compound	space group	system	theory	remark	result	experiment
magnesium mercury beryllium sulfide MgHgBeS3	P3m1, #156	-	DFT-PBEsol	-	formation enthalpy -0.78 eV/atom	-
CdZrSi2O7	C2	-	DD-r2SCANH	-	calculated smallest direct gap 7.000 eV	-
BaCo3Cu2 intermetallic	P6/mmm, #191	-	DFT-r2SCAN	-	formation enthalpy 0.29 eV/atom	-
Ti8Fe6IrPt intermetallic	I4/mmm, #139	-3% biaxial strain in the (110) plane	HSE12s	-	calculated band gap E_g 0.00 eV	-
chromium gold silicide Cr2Au5Si	Pbam, #55	-	PET-OMat-S (machine-learned potential)	not the ground state	modulus of rigidity (Hill average) 28.24 GPa; Young's modulus E in the Hill approximation 78.30 GPa; ν_H 0.386; aggregate compressional wave velocity V_P 3.338 km s⁻¹; speed of sound (shear waves, polycrystal) 1.437 km s⁻¹; elastic Debye temperature θ_D 188.2 K	-
ordered Na0.25Li0.75HSe	P2, #3	-	DFT-PBEsol	-	atomic volume 19.0 Å³/atom	-
cadmium mercury zinc telluride Cd4HgZnTe6	P3m1, #156	+3% uniaxial strain along [0001]	mBEEF	-	calculated smallest direct gap 0.451 eV	-
nickel cadmium fluoride NiCdF6	R-3, #148	-	DFT-r2SCAN	-	calculated band gap E_g 2.02 eV	-
Sc3Au2Zn4 intermetallic	C2/m, #12	-	PBEsol+D3(BJ)-ATM	-	atomic volume 16.5 Å³/atom	-
Na2AlH5	P4/mmm	-	N12	-	electron effective mass 0.46 m_0	-
B2 LuZn	Pm-3m	-	DFT-PBEsol	-	mass density 9.850 g/cm^3; average nearest-neighbor distance 2.975 Å; a 3.435 Å; ⟨d⟩ from the Lu site to its 8 NNs 2.975 Å	a = 3.491 Å (diffraction)
thortveitite-type Sc2Ge2O7	C2/m, #12	at 6 GPa	r2SCAN50	-	calculated band gap E_g 10.03 eV	-
cesium copper hafnium selenide Cs2Cu2HfSe4	P1, #1	-	DFT-PBEsol	-	electron effective mass 1.33 m_0	-
gold zinc silicide Au5Zn4Si	P4/mmm, #123	-	vdW-DF3-opt2	doubtful: it includes the strain energy of another functional's geometry	formation enthalpy -0.10 eV/atom	-
Föppl-structure LiO	-	+1.5% uniaxial strain along [1-100]	TASK	-	calculated band gap E_g 3.73 eV	unstrained LiO (P63/mmc): optical gap 3.0 eV (powder, 295 K, UV/Vis diffuse reflectance)
titanium vanadium platinum sulfide TiVPtS6	Cm, #8	-3% biaxial strain in the (010) plane	r2SCAN+D3(BJ)	-	atomic volume 17.7 Å³/atom	-
silver gold sulfide Ag3AuS2	R32, #155	-	SG4	-	harmonic average of the effective mass of holes over crystal directions 0.830 m_0; modulus of rigidity (Hill average) 4.19 GPa; Young's modulus E in the Hill approximation 12.26 GPa; c11 75.12 GPa; c12 59.69 GPa	-
vanadium selenide VSe	P6_3/mmc, #194	-1% biaxial strain in the (0001) plane	DFT-r2SCAN	not the ground state	near-E_F spin polarization 42.20 %; maximum site-projected spin moment 2.710 μB; strain energy 1.851 meV per atom; mean in-plane normal stress in the tension-positive convention -1.560 GPa	-
Cr3CP	Cmcm, #63	no spin	DFT-PBEsol	-	atomic volume 10.2 Å³/atom	-
Ta2WSi3C6	P3m1, #156	-	DFT-HSE06	doubtful: it includes the strain energy of another functional's geometry	formation enthalpy 0.03 eV/atom	-
InGa2Al3P6	P3m1	-	GFN1-xTB (tight binding)	-	softest optical mode frequency at q = 0 (negative if unstable) 37.07 cm⁻¹	-
Ag3GeS4	Pmn21	-	MS2	-	589 nm reflectivity 13.75 %; real refractive index (589 nm) 2.163; extinction coefficient κ (λ = 589 nm) 0.165; real refractive index (193 nm) 2.239; extinction coefficient κ (λ = 193 nm) 1.339	-
Nb2FeIr3 intermetallic	Cmmm, #65	-	DFT-PBEsol	-	atomic volume 14.4 Å³/atom	-
Zn2Zr3O8	C2/m	-	SevenNet-l3i5 (machine-learned potential)	-	formation enthalpy -2.59 eV/atom	-